{"formula": "V2W5", "sg": "C2/m, No. 12", "xc": "DFT (PBEsol)", "volume per atom [Å³/atom]": 15}
{"formula": "Y2Cu2O5", "sg": "C2/m", "xc": "DFT (PBEsol)", "volume per atom [Å³/atom]": 12, "experiment": "Y2Cu2O5 (Pna21): volume = 13.14 Å³/atom (diffraction)"}
{"formula": "MgPb3Sn2Se6", "sg": "P3m1, No. 156", "case": "neutral antisite Mg on the Sn sublattice (site 1 of 2), relative to the pure elements, supercell of 36 atoms", "xc": "MS1", "remark": "doubtful: it includes the strain energy of another functional's geometry", "formation energy E_f [eV]": -1.7}
{"formula": "rhombohedral LaGaO3", "xc": "GW (G0W0@HSE06)", "calculated maximum gap around the Fermi energy [eV]": 6.181, "calculated HOMO-LUMO gap [eV]": 6.181, "experiment": "LaGaO3 (Pnma): band gap = 4.4 eV"}
{"formula": "ScGe2TaO8", "sg": "I-4, No. 82", "case": "neutral Ge vacancy defect (site 2 of 2), 24-atom supercell", "xc": "r2SCAN+D3(BJ)-ATM", "calculated HOMO-LUMO gap [eV]": 1.062}
{"formula": "IrPt7", "sg": "Fm-3m", "case": "neutral Pt vacancy (next to 2 Ir and 10 Pt), 32-atom cell", "xc": "DFT (r2SCAN)", "mean outward NN displacement Δr around the defect [Å]": -0.070, "max. displacement of host atoms [Å]": 0.096}
{"formula": "Au2ZnGa2", "sg": "P63/mmc", "case": "Cd substituting for Au, 1 in 12", "xc": "r2SCAN+SOC", "substitution energy [eV]": 0.9}
{"formula": "LaSc2In3", "sg": "P4/mmm, No. 123", "case": "(101) facet, 10.3 Å slab", "xc": "r2SCAN+SOC", "density of states within about 0.2 eV of the Fermi energy [states/eV per atom]": 0.745}
{"formula": "Ti6AuAs2", "sg": "P-62m, No. 189", "case": "(10-10) facet, 12.1 Å slab", "xc": "r2SCAN+D3(BJ)-ATM+SOC", "remark": "doubtful: it includes the strain energy of another functional's geometry", "surface energy per unit area [J/m^2]": 2.2}
{"formula": "MgZn2Se2Te", "sg": "Cm, No. 8", "case": "(010) facet, 8.3 Å slab", "xc": "MACE-MPA-0 (machine-learned potential)", "surface energy per unit area [J/m^2]": 0.3}
{"formula": "MgZn4O5", "sg": "R3m", "case": "N substituting for O (site 4 of 5), 6.67% N", "xc": "hybrid DFT (HSE06)", "remark": "doubtful", "calculated maximum gap around the Fermi energy [eV]": 1.509, "net spin magnetic moment per cell [μ_B]": 1, "max. atomic spin moment ms [μ_B]": 0.524, "experiment": "Zn0.8Mg0.2O (alloy, wurtzite, P63mc): optical gap = 3.75 eV (film, 300 K, nominal composition, Mg fraction 0.1725 by EDX, Tauc plot of absorption)"}
{"formula": "CaGeO3 perovskite", "sg": "Pnma, No. 62", "case": "(100) facet, 8.0 Å slab", "xc": "r2SCAN+rVV10", "ionization potential (IP) [eV]": 6.6}
{"formula": "PdPS", "sg": "Pbcn, No. 60", "case": "2D sheet, 2-layer", "xc": "DFT-LDA", "ionization potential (IP) [eV]": 6.0}
{"formula": "K2Cd2STeSe", "sg": "Cm, No. 8", "xc": "hybrid DFT (HSE06)", "calculated band gap [eV]": 2.2}
{"formula": "ordered Hf0.25Zr0.75", "sg": "Pmm2, No. 25", "xc": "DFT (PBEsol)", "density of states within about 0.4 eV of the Fermi energy [states/eV per atom]": 1.137}
{"formula": "Rb2LiLuCl6", "sg": "Fm-3m, No. 225", "case": "Se atom occupying a Cl lattice site, doped with 16.7% selenium", "xc": "PBEsol+SOC", "net spin magnetic moment per cell [μ_B]": 0.989, "max. atomic spin moment ms [μ_B]": 0.468, "largest single-atom μ_orb (magnitude) [μ_B]": 0.155}